crystal & symmetry & case & functional & remark & result & measured \\
\hline
monoclinic Nb$_{2}$NiBi & #11 & under biaxial strain of +0.5% in the (010) plane & HSE & - & calculated energy band gap 0.0 eV & - \\
SbF3 & Ama2 & - & HSEsol & - & calculated energy band gap 5.5 eV & optical gap 4.3 eV (UV-vis-NIR absorption edge) \\
MoIr3Co2 & C2/m & - & RPA@PBEsol & doubtful: it includes the strain energy of another functional's geometry & ΔE$_{f}$ 0.0 eV per atom & - \\
cubic Ba$_{2}$UCoO$_{6}$ & #225 & - & HSE & - & magnetic moment per atom 0.3 μB/atom & - \\